1. SnGe2Si3N8 (space group Pm), -1.2% biaxial strain in the (001) plane: MACE-MPA-0 (machine-learned potential) strain energy 3.079 meV per atom, avg. in-plane stress (+ = tension) -3.437 GPa
2. diamond cubic Si (space group #227): AM05 V/N 20.1 Å3/atom [measured: volume 20.02 Å³/atom (298 K, diffraction)]
3. Zn₄TeO₇ (space group #216): LDA bulk modulus B 154 GPa
4. Fe₄Ni (space group #166): MACE-MPA-0 (machine-learned potential) (remark: without LO-TO splitting) maximum zone-center phonon frequency (no LO-TO splitting) 231 cm^-1
5. Ba₂MgCl₄I₂ (space group #139), at 2 gigapascals: GGA-PBEsol unit-cell parameter a 7.678 Å, c-axis length 10.25 Å, crystallographic density D_x 3.819 g/cm^3, average nearest-neighbor distance 2.631 Å, shortest Mg–neighbor distance in the first coordination shell 2.335 Å, maximum first-shell bond length around magnesium 2.335 Å
6. SrTiO₃ (space group #160): GGA-PBE polycrystalline transverse sound velocity 3.372 km/s, Debye temperature Θ_D from the average sound velocity 486.0 K [measured: SrTiO3 (Pm-3m): Debye temperature 515 K (from heat capacity below 9 K, on a single crystal); SrTiO3 (perovskite, Pm-3m): transverse speed of sound 4.77 km/s (isotropic aggregate value)]
7. Mo₂Al (space group #139): r²SCAN electronic DOS in a window of about ±0.2 eV centered on the Fermi energy 0.774 states/eV per atom, mean carrier speed at the Fermi energy 3.552 10⁵ m/s
8. 2H-SiGe, -1.2% axial strain in the [0001] direction: MACE-MPA-0 (machine-learned potential) lowest Γ-point phonon frequency excluding acoustic modes (imaginary reported as negative) 91.69 cm^-1
9. SbGa2As3 (space group P3m1): r²SCAN electronic DOS in a window of about ±0.2 eV centered on the Fermi energy 0.260 states/eV per atom
10. InGa₃Te₄ (space group #156): PET-MAD-S 1.6+D3(BJ) (machine-learned potential) lowest Γ-point phonon frequency excluding acoustic modes (imaginary reported as negative) 11.35 cm^-1
11. In₂AlPSb₂ (space group #12), at 6 gigapascals: PET-MAD-S 1.6 (machine-learned potential) V/N 22.9 Å3/atom
12. PbCdTe₂ (space group #140): GGA-PBE (remark: without LO-TO splitting) maximum zone-center phonon frequency (no LO-TO splitting) 150 cm^-1
13. Al₂AsSb (space group #156), (0001)-plane biaxial strain: -1%: GGA-PBEsol V/N 25.5 Å3/atom
14. Pt₃Cu (space group #47), +2.4% axial strain in the [001] direction: GGA-PBE unit-cell parameter a 2.756 Å, unit-cell edge length b 3.843 Å, c-axis length 5.615 Å, crystallographic density D_x 18.12 g/cm^3, average nearest-neighbor distance 2.729 Å, shortest Pt–neighbor distance in the first coordination shell 2.717 Å
15. GaIn3N4 (space group P-43m): PET-OMAD-S (machine-learned potential) enthalpy of formation -0.13 eV/atom
16. rock-salt AgCl, (001)-plane biaxial strain: -0.5%: GGA-PBEsol effective mass of electrons 0.25 m_0 [measured: unstrained AgCl (Fm-3m): electron mass 0.431 m_e (polaron mass, low temperature, cyclotron resonance)]